Computed values

* Cd2Bi (P63/mmc), at 6 GPa: PBE electronic density of states near the Fermi level (within about 0.2 eV) 0.439 states/eV per atom
* ordered TiS1.75Te0.25 (Pm, #6), -2% biaxial strain parallel to (001): PBE+D3(BJ) distance from titanium to the furthest atom in its first coordination sphere 2.438 Å, ε_⊥ (normal to the (001) plane) 1.483 %
* TaWTi6C8 (P2/m), -0.75% uniaxial strain along [010]: PBEsol electronic density of states near the Fermi level (within about 0.4 eV) 0.263 states/eV per atom, strain-induced change in total energy 0.899 meV atom⁻¹, σ (uniaxial, tension positive) -3.822 GPa
* Sc2O3 (R-3c, #167): MACE-MPA-0 (machine-learned potential) V/N 12.0 Å^3/atom; vs lab value: Sc2O3 (Ia-3): volume 11.92 Å³/atom (diffraction)
* ordered Sc0.5Al0.5N (P3m1, #156): GW (G0W0@PBE) calculated lowest direct band-gap energy E_dir 4.481 eV
* MgAgY (P-62m, #189), lattice fixed to that of YAgGe: AM05 electronic density of states near the Fermi level (within about 0.2 eV) 0.938 states/eV per atom
* BiIn2Al2As2Sb (Pmm2, #25), uniaxial strain ε = -3% along [010]: PBE+D3 V/N 29.2 Å^3/atom
* AlScCu2O4 (P-3m1, #164): RPBE calculated lowest direct band-gap energy E_dir 2.159 eV
* Co6WTa (P4/mmm, #123), ε_biax = +1.6% in the (001) plane, all other strains zero: CHGNet 0.3.0 (machine-learned potential) strain-induced change in total energy 9.816 meV atom⁻¹, half-trace of the in-plane stress tensor (compression negative) 7.551 GPa
* Li4RuCoO6 (C2): r2SCAN calculated E_CBM − E_VBM over the mesh k-points only (may exceed the true E_g, taken as 0 if below 0.1 eV) 1.16 eV
* ordered MoS0.5Se1.5 (P3m1, #156): r2SCAN calculated band-gap energy 0.77 eV
* TiZrBa2O6 (Pmm2, #25): WC (remark: doubtful) harmonic average of the effective mass of holes over crystal directions 1.253 m0